DFT results

PET-OMAD-S (machine-learned potential) run on SrInSn4 in Immm, No. 71 finished: volume = 28.1 Å³/atom
r2SCAN meta-GGA run on Ag2CdGeSTe3 in Cm, No. 8 finished: volume = 29.6 Å³/atom
GFN1-xTB (tight binding) run on B5N4P in I-4m2, No. 119 finished: volume = 7.0 Å³/atom
PET-OMat-S (machine-learned potential) run on ordered Si0.75Ge0.25C in Amm2, No. 38 finished: volume = 11.4 Å³/atom
CHGNet 0.3.0 (machine-learned potential) run on BaCrO4 in Pnma, No. 62 finished: volume = 16.5 Å³/atom [lab value: volume = 15.38 Å³/atom (diffraction)]
r2SCAN meta-GGA run on Mg4NiO5 in C2/m finished: volume = 9.2 Å³/atom
HSE12s run on TaCo3Al2 in P4/mmm, No. 123 finished: volume = 11.9 Å³/atom
HSE06 hybrid DFT run on Rb5K3Th2Se8 in P1 finished: volume = 39.7 Å³/atom
revTPSS run on NbCoGe in F-43m finished: volume = 14.9 Å³/atom
HSE06 hybrid DFT run on RbClF in I4/mmm, No. 139 finished: volume = 25.7 Å³/atom
PET-OMat-S (machine-learned potential) run on NbVAs2Te2 in C2/c, No. 15 finished: volume = 20.2 Å³/atom
optPBE-vdW run on Zr4Zn2ON in Amm2, No. 38 finished: volume = 15.8 Å³/atom
r2SCAN meta-GGA run on NaBaNb2O6 in P4/mmm finished: volume = 13.1 Å³/atom
GGA-PBEsol run on RuCoGa2 in Fm-3m finished: volume = 12.6 Å³/atom
SevenNet-l3i5+D3(BJ) (machine-learned potential) run on LaAlTaNbO8 in P2, No. 3 finished: volume = 12.2 Å³/atom
r2SCAN meta-GGA run on FrNaH2 in P4/nmm, No. 129 finished: volume = 23.4 Å³/atom
SevenNet-l3i5 (machine-learned potential) run on Pr2S2Te in I4/mmm, No. 139 finished: volume = 29.0 Å³/atom
PET-OMat-S (machine-learned potential) run on Ba4Zn2BiSb3 in Cm, No. 8 finished: volume = 38.0 Å³/atom
MACE-MPA-0 (machine-learned potential) run on ZrTi2VN4 in R-3m, No. 166 finished: volume = 10.0 Å³/atom
PET-OMat-S (machine-learned potential) run on IrCu in Fddd, No. 70 finished: volume = 13.3 Å³/atom
r2SCAN meta-GGA run on ordered Cd0.25Hg0.75S in Pm-3m, No. 221 finished: volume = 21.0 Å³/atom
DFT-LDA run on TiAl8 in I4/mmm, No. 139 finished: volume = 15.6 Å³/atom
r2SCAN meta-GGA run on CuNb2Sb3 in P-4m2, No. 115 finished: volume = 19.8 Å³/atom
r²SCAN+D4 run on Cd2HgO3 in R-3m finished: volume = 14.9 Å³/atom
MACE-MPA-0 (machine-learned potential) run on MnAg7AuCu2 in Cm, No. 8 finished: volume = 16.8 Å³/atom
GGA-PBEsol run on Co4Pd2Ni in R3m finished: volume = 11.8 Å³/atom
AM05 run on Sc2O3 in R-3c finished: volume = 11.6 Å³/atom [lab value: Sc2O3 (Ia-3): volume = 11.92 Å³/atom (diffraction)]
r2SCAN meta-GGA run on zircon-type DyVO4 finished: volume = 13.4 Å³/atom [lab value: volume = 13.42 Å³/atom (diffraction)]
SOGGA run on NaLi2Rh3S6 in R-3, No. 148 finished: volume = 16.0 Å³/atom
GGA-PBEsol run on Rb2TiBrCl5 in I4mm, No. 107 finished: volume = 27.6 Å³/atom
HSE06 hybrid DFT run on TiNb3Ni4 in I4mm, No. 107 finished: volume = 14.0 Å³/atom
GGA-PBEsol run on HfMo2Ga2 in P4/mbm finished: volume = 15.9 Å³/atom